| crystal | space group | case | functional | remark | result | experiment |
|---|---|---|---|---|---|---|
| 4H-ZnS | - | - | r2SCAN | - | volume 19 Å³/atom | volume 19.81 Å³/atom (4-layer polytype, diffraction) |
| rhombohedral ScZnInO4 (scandium zinc indium oxide) | No. 160 | - | PBEsol | - | static dielectric constant 14 | - |
| tetragonal Co-Ag-Cu compound Co4AgCu3 | No. 139 | - | LDA | - | net magnetic moment 0.9 μB/atom | - |
| tetragonal SeMoO6 | No. 123 | - | PET-MAD-S 1.6 (machine-learned potential) | - | volume 13 Å³/atom | - |
| rhombohedral Ba2F3Cl | No. 160 | on the lattice of Sr2F3Cl | PBEsol | without LO-TO splitting | highest zone-center phonon frequency 337 cm-1 | - |
| monoclinic VPtTe4 (vanadium platinum telluride) | No. 10 | -2% biaxial strain in the (001) plane | PBE+D3(BJ) | - | density of states within about 0.2 eV of the Fermi level 0.534 states/eV per atom; spin polarisation near the Fermi level 40.06 %; largest spin moment on one atom 1.533 μB; energy relative to the unstrained cell 4.305 meV/atom; mean in-plane stress, positive in tension -1.377 GPa | - |
| fluorite-type AuGa2 | - | - | PBE | - | volume 20 Å³/atom | volume 18.57 Å³/atom (diffraction) |
| zinc-blende FeO | - | - | PBE | not the ground state | net magnetic moment 2.0 μB/atom | - |
| cubic NaBaTiBiO6 | No. 216 | +1% uniaxial strain along [001] | PBE | - | volume 14 Å³/atom | - |
| hexagonal KNaCrF6 (potassium sodium chromium fluoride) | No. 186 | - | PBE+U | - | formation energy -2.9 eV/atom | - |
| 1T-SnSe2 | - | -0.75% uniaxial strain along [0001] | HSE06 | - | computed smallest direct gap 1.317 eV | unstrained SnSe2 (P-3m1): smallest direct gap 1.62 eV (optical measurement) |
| orthorhombic Cd3Se2Te | No. 36 | -1.2% uniaxial strain along [100] | bond-order (force field) | - | energy relative to the unstrained cell 0.314 meV/atom; uniaxial stress, positive in tension -0.376 GPa | - |
| HfSeTe | - | sheet | PET-OMat-S (machine-learned potential) | - | lowest optical phonon at the zone centre (negative if imaginary) 46.86 cm⁻¹ | - |
| orthorhombic Nb-Mo-Ag-Al compound Nb3Mo3AgAl | No. 25 | - | LDA | - | density of states within about 0.2 eV of the Fermi level 1.086 states/eV per atom | - |
| orthorhombic MgMnVO4 (magnesium manganese vanadium oxide) | No. 63 | - | r2SCAN | - | net magnetic moment 0.6 μB/atom | - |
| BaPbHf2O6 | P4/mmm | - | PET-OMAD-S (machine-learned potential) | - | volume 14 Å³/atom | - |
| trigonal ordered SnSSe0.5Te0.5 | No. 156 | - | PBE | - | density of states within about 0.2 eV of the Fermi level 0.237 states/eV per atom | - |
| PtNiGeSi | Pmn21 | - | PET-OMat-S (machine-learned potential) | - | bulk modulus 149 GPa | - |
| LaSc2S4I | P4/mmm | - | HSE03 | - | computed smallest direct gap 1.333 eV | - |
| Al4Te2SeS | - | sheet | LDA | - | ionization energy 5.8 eV | - |
| orthorhombic Ni-Cu compound NiCu | No. 65 | at 3 GPa | EAM (force field) | - | volume 11 Å³/atom | - |
| trigonal ordered W0.5Mo0.5S1.5Se0.5 | No. 156 | -1.5% biaxial strain in the (0001) plane | PET-OMAD-S+D3(BJ) (machine-learned potential) | - | volume 17 Å³/atom | - |
| ordered Mg0.5Cd0.5Cl2 | - | sheet, +4% uniaxial strain in its plane, at right angles to a shortest lattice vector | PET-OMAD-S+D3(BJ) (machine-learned potential) | without LO-TO splitting | highest zone-center phonon frequency 326 cm-1 | - |
| AgZn3 | P-6m2 | +2.4% biaxial strain in the (0001) plane | PBE+D4 | doubtful | density of states within about 0.2 eV of the Fermi level 0.230 states/eV per atom; mean Fermi velocity 11.39 10⁵ m/s; energy relative to the unstrained cell 7.683 meV/atom | - |